Within PBE0@PBE, the (010) surface of GeSi5 in Imm2 (5.8 Å film, hydrogen-capped) is found to have a calculated band-gap energy of 2.78 eV. Within r2SCAN+D4, wurtzite CdTe in P63mc is found to have a calculated band-gap energy of 1.25 eV. In the lab, CdTe (hexagonal, P63mc) shows an optical gap of 1.41 eV (SILAR-grown polycrystalline film, 272 nm thick, grain size about 22 nm). Within HSEsol, rutile titanium dioxide (100) (film thickness 13.8 Å) is found to have a calculated band-gap energy of 3.70 eV. Experimentally, bulk TiO2 (rutile, P42/mnm) has a band gap of 3.0 eV. A (010) thin film of InI (indium(I) iodide) (around 12 angstroms thick, outermost indium swapped out for thallium) was studied in HSE06@PBE, where its calculated band-gap energy equals 1.76 eV. A two-dimensional structure of PtSnZr2S8 in C2/m (layer count 2) was studied in DFT-LDA, where its calculated band-gap energy equals 0.97 eV. PdPt in C2/m was studied in GGA-PBE, where its calculated band-gap energy equals 0.00 eV. The (110) surface of Si2N2O in Cmc21 (18.7 Å film) was studied in HSE06@PBE, where its calculated band-gap energy equals 5.31 eV. Within HSE, Bi4SeTe5 in P2/m is found to have a calculated band-gap energy of 0.55 eV. The (100) surface of SrCu2O3 in Pmmn (7.9 Å film) was studied in GGA-PBEsol (remark: doubtful: the gap is so narrow that the bands may be crossed or inverted), where its calculated band-gap energy equals 0.02 eV. Within GGA-PBE, Cu2Ca3O4Cl2 in I4/mmm is found to have a calculated band-gap energy of 0.00 eV. Experiment gives it a band gap of 1.4 eV (single crystal, 77 K, scanning tunnelling spectroscopy). Within LAK, NbTa2HfC4 in P-1 is found to have a calculated band-gap energy of 0.00 eV. A two-dimensional structure of CdI2-type tin diselenide (layer count 4) was studied in rev-vdW-DF2, where its calculated band-gap energy equals 0.50 eV. In the lab, bulk SnSe2 (P-3m1) shows a band gap of 1.31 eV (indirect absorption edge at 5-300 K). NiPtGeSi (100) in Pmn21 (film thickness 5.2 Å) was studied in GGA-PBEsol, where its calculated band-gap energy equals 0.00 eV. Within GGA-PBEsol, antifluorite rubidium oxide in Fm-3m is found to have a calculated band-gap energy of 1.47 eV. BeLiP in P4/nmm was studied in HSE06@PBE, where its calculated band-gap energy equals 1.85 eV. Within PBE0@PBE, the (100) surface of tetragonal YOCl in P4/nmm (7.8 Å film) is found to have a calculated band-gap energy of 6.59 eV.